- MoReS₄, neutral vacancy on the sulfur sublattice (next to 2 Mo and 1 Re) in a sheet, 36-atom cell, from the pure elements: PET-OMat-S (machine-learned potential) formation energy E_f 1.46 eV
- cubic perovskite KNiF₃ (Pm3̄m), iron dopant on a nickel site, 1 in 6: DFT (PBE) (remark: doubtful: the moment doesn't fit the electron count, so bands are partly filled on this k-mesh) net magnetic moment of the simulation cell (spin only) 2.305 Bohr magnetons, maximum atom-resolved spin moment 3.654 Bohr magnetons
- SiGe (Iba2), (100) surface, 6.8 Å film, hydrogen-capped: rev-vdW-DF2 conduction band minimum below the vacuum level 3.79 eV
- Cu₃Pt (Pm3̄m), (111) surface, 4.3 Å film: DFT (PBE) work function 5.04 eV
- Ta₂PdS₆ (C2/m), isolated sheet, 1 layer: DFT (PBEsol) calculated electronic band gap 0.00 eV; vs measured: Ta2PdS6 (C2/m): band gap = 0.82 eV (nanostructure, 3 layers)
- maldonite (Au₂Bi): DFT (PBE) unit-cell parameter a 8.082 Å; vs measured: a = 7.958 Å (maldonite (Cu2Mg type), 298 K, X-ray diffraction)
- MgZn₃O₄ (P3m1), (112̄0) surface, 8.1 Å film: PBE+D3(BJ) (remark: doubtful: it includes the strain energy of another functional's geometry) surface formation energy 1.56 J/m²
- NbAsP (C2/m), (100) surface, 4.0 Å film: DFT (PBEsol) surface formation energy 2.12 J/m²
- 1T-TiS₂, neutral nitrogen interstitial defect, under +1% of biaxial strain in the (0001) plane, 27-atom cell: rev-vdW-DF2 maximum displacement of a host atom from its unrelaxed position 0.839 Å
- Co₂AlSi₂ (P3̄m1): DFT (PBE) near-Fermi-level density of states (DOS, window half-width ≈ 0.2 eV) 0.304 states/eV per atom
- MnP-type IrSi (Pnma), (100) surface, 8.4 Å film: DFT (PBE) near-Fermi-level density of states (DOS, window half-width ≈ 0.2 eV) 0.645 states/eV per atom
- MoReS₂Te₂ (Imm2), (110) surface, 10.2 Å film: r2SCAN meta-GGA conduction band minimum below the vacuum level 4.47 eV